First-principles data

RbK3Bi8 in P-4m2 by PBE (remark: doubtful) => N(E) within ~0.4 eV of E_F 0.548 states/eV per atom
PtS2, neutral Pt vacancy in a sheet, under +2% of biaxial strain in its plane, 36-atom cell by HSE06 => calculated max. energy gap near E_F 1.447 eV, calculated HOMO-LUMO energy gap ΔE_HL 1.447 eV
brucite-type H2CdO2, two-dimensional (2D) nanosheet, 1L nanosheet by HSE06@PBE => ionization potential (IP) 5.73 eV
Nb (1 1 1) in Im-3m, No. 229, d_slab = 4.7 Å by PBE (remark: doubtful: it includes the strain energy of another functional's geometry) => surface energy σ 2.39 J m-2 [observed: Nb (Im-3m): mean surface energy = 2.1 J/m² (high temperature, near melting point)]
m-Li2ZrO3 (0 1 0), d_slab = 9.1 Å by HSE06@PBE => ionization potential (IP) 6.72 eV
Ge2Bi3SbTe8 in Pm, sheet, 2 layers by rev-vdW-DF2 (remark: doubtful) => conduction band minimum below the vacuum level 4.43 eV
Ga5AlN6 (10-10) in P31m, No. 157, d_slab = 4.8 Å by PBEsol => calculated E_g 1.41 eV
Co2C in Pnnm, (001) surface, 7.1 Å film by LDA => mean distance to the closest neighbouring atom 1.832 Å, geometric slab thickness excluding atomic radii 5.676 Å, smallest interatomic separation 1.788 Å
BN in P-6m2, No. 187, two-dimensional (2D) nanosheet, N = 5 layers by LDA => calculated minimum vertical band gap 4.301 eV [observed: BN (hexagonal layered, P63/mmc): smallest direct gap = 6.36 eV (film, 300 K, photocurrent excitation spectroscopy)]
MgZn2Te3 in P3m1 by PBEsol => lattice constant a 4.364 Å, cell length c 10.80 Å, density 5.016 g/cc, mean distance to the closest neighbouring atom 2.651 Å, smallest interatomic separation 2.627 Å
Ge2SeTe in P21/m, No. 11, two-dimensional (2D) nanosheet, 1L nanosheet by LDA => ionization potential (IP) 4.72 eV
MgFeF4, (100) film, about 10 Å thick ({110} on the underlying tetragonal axes), with Br for the outermost F by PBEsol (remark: doubtful) => workfunction 5.14 eV
CoNiAs2 (11-20) in P-3m1, No. 164, d_slab = 7.2 Å by r2SCAN => surface energy σ 1.16 J m-2
Td-WSe2 in Pmn21, No. 31, two-dimensional (2D) nanosheet, 1L nanosheet by PBE+D3(BJ) => energy of cleavage 0.54 J m-2
CuIn4 in Ccce, No. 68 by PET-OMAD-S (machine-learned potential) => cell volume per atom 22.5 Å^3/atom
HfNi2Si2 in I4/mmm, (100) surface, 9.3 Å film by PBEsol => workfunction 4.72 eV
wurtzite CdSe (10-10), d_slab = 3.7 Å by HSE06 => conduction band minimum below the vacuum level 3.46 eV [observed: CdSe (P63mc): electron affinity = 4.87 eV (photoemission ionisation energy minus band gap)]
Si4Sn3Ge in P-43m, No. 215 by LDA => N(E) within ~0.4 eV of E_F 0.032 states/eV per atom
Sb2SSeI2 in P21/m, No. 11, Ti_Sb (3-fold site), 1-in-8 replacement by r2SCAN+rVV10 => net μ_spin per cell 1 μ_B, highest spin magnetic moment among all atomic sites 0.828 μ_B
Sb2Cl3I3 in P31m by PBE+D3(BJ) => cell volume per atom 35.2 Å^3/atom
In2AlGaSSe3 in P3m1, No. 156 by PET-OMat-S+D3(BJ) (machine-learned potential) (remark: doubtful: the cell and its end members may not have kept one structure) => excess enthalpy over a mechanical mixture of P3m1 In2Ga2SSe3 and P3m1 In2Al2SSe3 -10.15 meV/atom
Ge3Si3N8 in P-6, neutral H interstitial, 28-atom cell, from the pure elements by SevenNet-l3i5 (machine-learned potential) => E_form 0.55 eV
In2SeS, neutral Vac_Se in a sheet, 36-atom simulation cell, with respect to the elemental phases by PBE => E_form 2.01 eV
NaCuO2 (0 1 0) in C2/m, No. 12, d_slab = 4.2 Å by WC => ionization potential (IP) 4.61 eV
Al3PAs2 in P3m1, (11-20) surface, 4.0 Å film by HSE03 => calculated E_g 2.54 eV
InBi (1 0 0) in P4/nmm, No. 129, d_slab = 7.3 Å by PBEsol => mean distance to the closest neighbouring atom 3.195 Å, geometric slab thickness excluding atomic radii 4.821 Å, smallest interatomic separation 3.133 Å
Nb4V2C3 in C2/m, No. 12, W_V, x_W = 25% by r2SCAN => lattice constant a 15.92 Å, cell parameter along the b axis 3.068 Å, cell length c 4.864 Å, mean dopant–neighbour distance over the 3 closest atoms 2.119 Å, relative change in volume per atom 0.706 %
PdAu in R-3m, No. 166 by PBEsol (remark: doubtful) => N(E) within ~0.4 eV of E_F 0.656 states/eV per atom
WMoSe4 in P-3m1, No. 164, P_Se (site 2 of 4), 1-in-24 replacement by MACE-MPA-0+D3(BJ) (machine-learned potential) => energy of substitution 1.06 eV
thortveitite-type In2Ge2O7 (1 1 0), d_slab = 5.3 Å by HSE06@PBE => conduction band minimum below the vacuum level 5.59 eV
NaLiClBr in R3m, No. 160, neutral Vac_Li, 28-atom host supercell by SCAN => net μ_spin per cell 1 μ_B, highest spin magnetic moment among all atomic sites 0.135 μ_B
HfZrS3Se in P3m1, No. 156, neutral Vac_S (site 2 of 3), 24-atom host supercell by PBE => net μ_spin per cell 0.000 μ_B, highest spin magnetic moment among all atomic sites 0.000 μ_B